Simulation summary

Calculations on selenium substituting for sulfur in LaCu$_{3}$S$_{3}$ (R$\bar{3}$, #148) (1 out of 12) with DFT (PBEsol) yield a ΔE$_{sub}$ of 0.40 eV.
In the lab, BiNbO4 (P-1) shows an optical gap of 3.36 eV (at an unstated temperature, by diffuse reflectance, on a polycrystal). Calculations on strontium substituting for bismuth (6-fold site) in β-bismuth orthoniobate (dopant: Sr, 12.5%) with HSE06 hybrid DFT yield a calculated maximum bandgap in the neighbourhood of the Fermi energy of 3.688 eV and a calculated electronic gap between occupied and empty levels of 0.000 eV.
With DFT (PBEsol), we obtain for Y3Co2Ni (P4/mmm) a calculated VBM–CBM gap of 0.00 eV.
With r2SCAN meta-GGA, we obtain for strontium substituting for calcium in CaPtAs (P$\bar{6}$m2, #187) (dopant: Sr, 12.5%) (remark: doubtful: the k-mesh, or the interpolation on it, may be too coarse) a unit cell dimension a of 4.214 Å, a c lattice constant of 4.255 Å, an average bond length at the dopant site (12 nearest neighbors) of 3.261 Å and a lattice volume change on a per-atom basis of 2.011 %.